Computed values

Within PBE, zinc-blende aluminium arsenide (F-43m) (under biaxial strain of -3% in the (001) plane) (remark: without LO-TO splitting) is found to have a highest-frequency Γ mode without LO–TO splitting of 362 cm^-1. When unstrained AlAs (zinc blende, F-43m) is measured, the highest zone-centre phonon is 363 cm⁻¹ (Raman).
Within PBEsol, lithium indate (R-3m) (remark: without LO-TO splitting) is found to have a highest-frequency Γ mode without LO–TO splitting of 485 cm^-1.
Within PBEsol, Cu2AlGaO4 (P-3m1) (remark: without LO-TO splitting) is found to have a highest-frequency Γ mode without LO–TO splitting of 775 cm^-1.
Within PBE, ZrTiN2 (P4/mmm) (uniaxial [001] strain of -0.5%) (remark: without LO-TO splitting) is found to have a highest-frequency Γ mode without LO–TO splitting of 563 cm^-1.
Within MACE-MPA-0 (machine-learned potential), Na2TaNbO6 (R3) (remark: without LO-TO splitting) is found to have a highest-frequency Γ mode without LO–TO splitting of 771 cm^-1.
Within PBE, wurtzite gallium mononitride (under biaxial strain of +1.5% in the (0001) plane) (remark: without LO-TO splitting) is found to have a highest-frequency Γ mode without LO–TO splitting of 642 cm^-1. Experimentally, unstrained GaN (P63mc) has a highest zone-centre phonon of 692 cm⁻¹ (300 K, inelastic x-ray scattering).
Al2PSb (R3m) (-0.5% biaxial strain in the (10-10) plane) was studied in PBEsol (remark: without LO-TO splitting), where its highest-frequency Γ mode without LO–TO splitting equals 418 cm^-1.
Within PBE, MgCdZn2O4 (Amm2) (remark: without LO-TO splitting) is found to have a highest-frequency Γ mode without LO–TO splitting of 554 cm^-1.
SbPbBiO6 (P312) was studied in MACE-MPA-0 (machine-learned potential) (remark: without LO-TO splitting), where its highest-frequency Γ mode without LO–TO splitting equals 588 cm^-1.
AgCd (Pm-3m) was studied in PBE+D3(BJ) (remark: without LO-TO splitting), where its highest-frequency Γ mode without LO–TO splitting equals 141 cm^-1.
Within PET-OMat-S (machine-learned potential), CaTlInN2 (Cm) (remark: without LO-TO splitting) is found to have a highest-frequency Γ mode without LO–TO splitting of 515 cm^-1.
Within PBE, trigonal caesium antimony bromide (P-3m1) (uniaxial [1-100] strain of -1%) (remark: without LO-TO splitting) is found to have a highest-frequency Γ mode without LO–TO splitting of 198 cm^-1. In experiments on unstrained Cs3Sb2Br9 (layered vacancy-ordered perovskite, P-3m1), the highest zone-centre phonon is 210 cm⁻¹ (powder, 300 K, Raman spectroscopy).
SnSi3 (P-3m1) (under biaxial strain of -1.5% in the (10-10) plane) was studied in PET-OMat-S (machine-learned potential) (remark: without LO-TO splitting), where its highest-frequency Γ mode without LO–TO splitting equals 472 cm^-1.
Al2GaAs3 (I-4m2) (+2% biaxial strain in the (110) plane) was studied in LDA (remark: without LO-TO splitting), where its highest-frequency Γ mode without LO–TO splitting equals 384 cm^-1.
CsCdBr3 (P63/mmc) (+1% uniaxial strain along [0001]) was studied in PBEsol (remark: without LO-TO splitting), where its highest-frequency Γ mode without LO–TO splitting equals 182 cm^-1.
ScAuC (P63mc) was studied in PET-MAD-S 1.6 (machine-learned potential) (remark: without LO-TO splitting), where its highest-frequency Γ mode without LO–TO splitting equals 461 cm^-1.
Within PBE, CoCu2Al (P2/m) (remark: without LO-TO splitting) is found to have a highest-frequency Γ mode without LO–TO splitting of 333 cm^-1.
Within PBEsol, magnesium monoxide (P42/mnm) (lattice parameters set to ZnO values) (remark: without LO-TO splitting) is found to have a highest-frequency Γ mode without LO–TO splitting of 613 cm^-1. In the lab, unstrained MgO (rocksalt, Fm-3m) shows a highest zone-centre phonon of 396 cm⁻¹ (single crystal, 300 K, infrared spectroscopic ellipsometry).
Al2SeS (P3m1) (-0.8% biaxial strain in the (0001) plane) was studied in PBE+D3(BJ) (remark: without LO-TO splitting), where its highest-frequency Γ mode without LO–TO splitting equals 483 cm^-1.
CdHgTe2 (P3m1) (ε = +1% along [11-20], all other strain components zero) was studied in Stillinger-Weber (force field) (remark: without LO-TO splitting), where its highest-frequency Γ mode without LO–TO splitting equals 196 cm^-1.
SnCdTe2 (P4/mmm) was studied in r2SCAN (remark: without LO-TO splitting), where its highest-frequency Γ mode without LO–TO splitting equals 99 cm^-1.
Within PET-OMat-S (machine-learned potential), strontium boride (Pm-3m) (remark: without LO-TO splitting) is found to have a highest-frequency Γ mode without LO–TO splitting of 1187 cm^-1.
Sn2STe (P4/mmm) was studied in RPBE (remark: without LO-TO splitting), where its highest-frequency Γ mode without LO–TO splitting equals 91 cm^-1.
zirconium monophosphide (Fm-3m) was studied in PBEsol (remark: without LO-TO splitting), where its highest-frequency Γ mode without LO–TO splitting equals 334 cm^-1.